Computed values

perovskite YScO<sub>3</sub> (+1% uniaxial strain along [100]) was studied in DD-PBE0, where its calculated smallest direct gap equals 6.585 eV and its median energy of the optical transitions equals 10.56 eV. trigonal C<sub>6</sub>H<sub>16</sub>ClN in P31c, trigonal (at 1 GPa) was studied in DFT-LDA, where its calculated smallest direct gap equals 5.986 eV. Within sX-LDA, Sn3Ge5Se8 in Cm (Cm order with 75% unlike pairs) is found to have a calculated smallest direct gap of 1.092 eV. Within EV93, orthorhombic Cd<sub>4</sub>MgHgBe<sub>2</sub>Te<sub>8</sub> in Imm2, orthorhombic is found to have a calculated smallest direct gap of 1.315 eV. Within HSE06 hybrid DFT, Sr2CuGaO3S in P4/nmm (+5.4% shear strain between [001] and [110]) is found to have a calculated smallest direct gap of 2.022 eV, a hole mass (harmonic mean over directions) of 1.003 m_e, an energy relative to the unstrained cell of 8.128 meV/atom and a shear stress of 3.268 GPa. Measurements on unstrained Sr2CuGaO3S (P4/nmm) find a band gap of 2.43 eV (powder, diffuse reflectance). Within M06-HF, cubic Sc<sub>4</sub>C<sub>3</sub> in I-43d, cubic is found to have a calculated smallest direct gap of 5.212 eV. Cs3ReO4 in Imm2 was studied in DFT (PBEsol), where its calculated smallest direct gap equals 1.764 eV. Within GW (G0W0@r2SCAN), monoclinic Ta<sub>3</sub>NbO<sub>10</sub> in Cm, monoclinic (-1.6% biaxial strain in the (001) plane) is found to have a calculated smallest direct gap of 4.017 eV. Within HSE06 hybrid DFT, SiGe in P-4m2 (+1% biaxial strain in the (100) plane) is found to have a calculated smallest direct gap of 1.121 eV, a median energy of the optical transitions of 4.548 eV, an energy relative to the unstrained cell of 2.441 meV/atom and a mean in-plane stress, positive in tension of 1.967 GPa. vacancy-ordered double perovskite Rb<sub>2</sub>SeBr<sub>6</sub> was studied in DD-r2SCANH, where its calculated smallest direct gap equals 3.634 eV. Li6PO5Br in F-43m was studied in DD-PBE0, where its calculated smallest direct gap equals 8.705 eV. Within GW (G0W0@r2SCAN), rhombohedral CdGa<sub>4</sub>Sb<sub>4</sub>Se in R3m, rhombohedral (+0.8% biaxial strain in the (0001) plane) is found to have a calculated smallest direct gap of 0.926 eV.